When rock salt LuS in Fm-3m is calculated with r²SCAN, the electron-phonon coupling strength λ is 0.894 and the mean free path of electrons at room temperature is 3.539 nm.

When B2 RhY in Pm-3m is calculated with GGA-PBEsol (remark: doubtful), the electron-phonon coupling strength λ is 0.116.

We ran r²SCAN on rock salt ScS in Fm-3m and found that its electron-phonon coupling strength λ is 0.916 and its mean free path of electrons at room temperature is 2.604 nm. Experimentally, ScS (Fm-3m) has an electron–phonon coupling constant of 0.61 (rocksalt, ceramic, by McMillan's formula, specific heat with McMillan formula).

We ran GGA-PBEsol on CsCl-type RuGa (at 3 GPa) and found that its electron-phonon coupling strength λ is 0.535 and its mean free path of electrons at room temperature is 5.934 nm.

We ran r²SCAN on B1 YS and found that its electron-phonon coupling strength λ is 0.742 and its mean free path of electrons at room temperature is 4.027 nm.

When orthorhombic TiMoCu2 in Pmmm is calculated with GGA-PBEsol, the electron-phonon coupling strength λ is 0.834 and the mean free path of electrons at room temperature is 3.207 nm.

We ran GGA-PBEsol on B2 MgLa and found that its electron-phonon coupling strength λ is 0.514 and its mean free path of electrons at room temperature is 3.773 nm.

When cubic Ba in Im-3m (at 1.5 GPa) is calculated with GGA-PBEsol, the electron-phonon coupling strength λ is 0.368 and the mean free path of electrons at room temperature is 6.928 nm.

When trigonal Zr2TaC2N in P-3m1 is calculated with GGA-PBEsol (remark: doubtful: the k-mesh, or the interpolation on it, may be too coarse), the electron-phonon coupling strength λ is 0.575.

We ran GGA-PBEsol on cubic AuGa2 in Fm-3m and found that its electron-phonon coupling strength λ is 0.517 and its mean free path of electrons at room temperature is 11.42 nm. When it is measured, the electron–phonon coupling constant is 0.442 (fluorite, single crystal, by McMillan's formula, from measured Tc, assuming mu* = 0.1).

We ran GGA-PBEsol on α-Ti in P63/mmc (-3.6% biaxial strain in the (0001) plane, other dimensions held) (remark: doubtful) and found that its electron-phonon coupling strength λ is 0.597. Experimentally, unstrained Ti (P63/mmc) has an electron–phonon coupling constant of 0.38 (by McMillan's formula, from Tc and Debye temperature, mu* = 0.13).

We ran GGA-PBEsol on orthorhombic AlCu in Pmmn and found that its electron-phonon coupling strength λ is 0.237 and its mean free path of electrons at room temperature is 19.95 nm.

We ran r²SCAN on rock-salt ZrN in Fm-3m (at 4 GPa) and found that its electron-phonon coupling strength λ is 0.820 and its mean free path of electrons at room temperature is 5.051 nm. When ZrN (Fm-3m) at ambient pressure is measured, the electron–phonon coupling constant is 0.6266 (by McMillan's formula).

When fluorite-type ScH2 in Fm-3m is calculated with r²SCAN, the electron-phonon coupling strength λ is 0.317 and the mean free path of electrons at room temperature is 8.629 nm.

We ran GGA-PBEsol on L12 ScPt3 in Pm-3m (remark: doubtful) and found that its electron-phonon coupling strength λ is 0.291.

When fcc Ca in Fm-3m (-3% biaxial strain in the (001) plane) is calculated with r²SCAN (remark: doubtful), the electron-phonon coupling strength λ is 0.135.

When A15 Nb3Ir is calculated with r²SCAN, the electron-phonon coupling strength λ is 0.479 and the mean free path of electrons at room temperature is 5.422 nm.

We ran GGA-PBEsol on B2 ScRu and found that its electron-phonon coupling strength λ is 0.424 and its mean free path of electrons at room temperature is 9.408 nm.

We ran GGA-PBEsol on cubic Ca3SiN in Pm-3m (on the lattice of Ca3GeN) (remark: doubtful) and found that its electron-phonon coupling strength λ is 0.402.

We ran GGA-PBEsol on hexagonal AlMoC2 in P-6m2 (remark: doubtful) and found that its electron-phonon coupling strength λ is 0.361.

We ran GGA-PBEsol on alpha-Zr in P63/mmc (remark: doubtful: the k-mesh, or the interpolation on it, may be too coarse) and found that its electron-phonon coupling strength λ is 0.733. Experimentally, it has an electron–phonon coupling constant of 0.41 (empirical value).

When TiN is calculated with r²SCAN, the electron-phonon coupling strength λ is 0.761 and the mean free path of electrons at room temperature is 3.707 nm.

When L12 YPt3 is calculated with GGA-PBEsol, the electron-phonon coupling strength λ is 0.280 and the mean free path of electrons at room temperature is 10.73 nm.

We ran r²SCAN on cubic NbRuSi in F-43m (remark: doubtful) and found that its electron-phonon coupling strength λ is 1.866 and its mean free path of electrons at room temperature is 0.890 nm.

We ran GGA-PBEsol on orthorhombic RuW2MoC4 in Pmm2 (on the lattice of TaW2MoC4) and found that its electron-phonon coupling strength λ is 0.398 and its mean free path of electrons at room temperature is 5.882 nm.

We ran GGA-PBEsol on cubic Zr3Al in Pm-3m (at 8 GPa) (remark: doubtful) and found that its electron-phonon coupling strength λ is 0.403.

We ran GGA-PBEsol on B2 PdCu in Pm-3m (remark: doubtful) and found that its electron-phonon coupling strength λ is 0.114.

When L12 Ag3Mg is calculated with GGA-PBEsol, the electron-phonon coupling strength λ is 0.180 and the mean free path of electrons at room temperature is 29.08 nm.

We ran r²SCAN on fcc Ir in Fm-3m and found that its electron-phonon coupling strength λ is 0.430 and its mean free path of electrons at room temperature is 8.494 nm. Experiment gives Ir (Fm-3m) an electron–phonon coupling constant of 0.34 (by McMillan's formula, inverted McMillan formula from Tc and the Debye temperature).

We ran r²SCAN on δ-HfN and found that its electron-phonon coupling strength λ is 0.969 and its mean free path of electrons at room temperature is 4.324 nm.

When rock-salt TiC in Fm-3m is calculated with GGA-PBEsol, the electron-phonon coupling strength λ is 0.195 and the mean free path of electrons at room temperature is 22.17 nm.

When orthorhombic CuAl3 in Cmmm is calculated with GGA-PBEsol, the electron-phonon coupling strength λ is 0.402 and the mean free path of electrons at room temperature is 14.46 nm.